Computed values

- (114)-oriented W2Al4Si surface (C2/m): r2SCAN E_surf 1.92 J/m²
- (110)-oriented CsCl-type cesium iodide surface (Pm-3m): r2SCAN E_surf 0.14 J/m²
- CaGa5Si3 (P21/m): r2SCAN volume 20.4 Å3/atom
- palladium monocarbide (P3): r2SCAN+rVV10 (remark: the magnetic order is undecided) largest site-resolved magnetic moment 0.49 Bohr magnetons, saturation magnetization 0.21 T, spin polarization ratio at the Fermi energy (absolute value) 76 %, energetic preference for ferromagnetism over the lowest-lying alternative ordering 0.0 meV per magnetic atom
- Al2RuMoSe6 (P-1), no spin: r2SCAN+rVV10 volume 22.1 Å3/atom
- Li3Te2 (C2/m): r2SCAN calculated smallest direct gap 1.81 eV
- La2PtO5 (C2/c): r2SCAN volume 14.6 Å3/atom
- CuWO4 (I41/a): r2SCAN+U largest site-resolved magnetic moment 0.72 Bohr magnetons, saturation magnetization 0.00 T, energetic preference for ferromagnetism over the lowest-lying alternative ordering -2 meV per magnetic atom [measured: CuWO4 (triclinic cuproscheelite, P-1): ordered moment = 0.67 μB (for Cu)]
- Cu3AgPO2 (P1): r2SCAN+rVV10 (remark: the magnetic order is undecided) largest site-resolved magnetic moment 0.72 Bohr magnetons, saturation magnetization 0.03 T, spin polarization ratio at the Fermi energy (absolute value) 2 %, energetic preference for ferromagnetism over the lowest-lying alternative ordering 0.0 meV per magnetic atom
- Ca2MoO4 (Pbca): r2SCAN+U magnetization M 0.00 μB/atom
- CuMn3O4 (C2/m): r2SCAN+U modulus of rigidity 28 GPa, Young's modulus (Y) 77 GPa
- Ti3TaC4 (P4/mmm): r2SCAN calculated electronic band gap 0.00 eV